Calculated properties

Crystal, Symmetry, Case, Theory, Average volume per atom [A^3/atom], observed
HfSn3S2Se6, "P3m1, #156", +1.6% biaxial strain parallel to (0001), PBE+D3(BJ), 25.0, -
LaHg2, "P6/mmm, #191", -, PET-OMat-S (machine-learned potential), 27.1, volume = 25.83 Å³/atom (diffraction)
ZrGeO4, "Cmmm, #65", pressurized to 4.5 GPa, DFT (PBEsol), 10.9, ZrGeO4 (I41/a) at ambient pressure: volume = 10.41 Å³/atom (diffraction)
Zn3S2Se, "P3m1, #156", +3% biaxial strain parallel to (0001), optB88-vdW, 22.4, -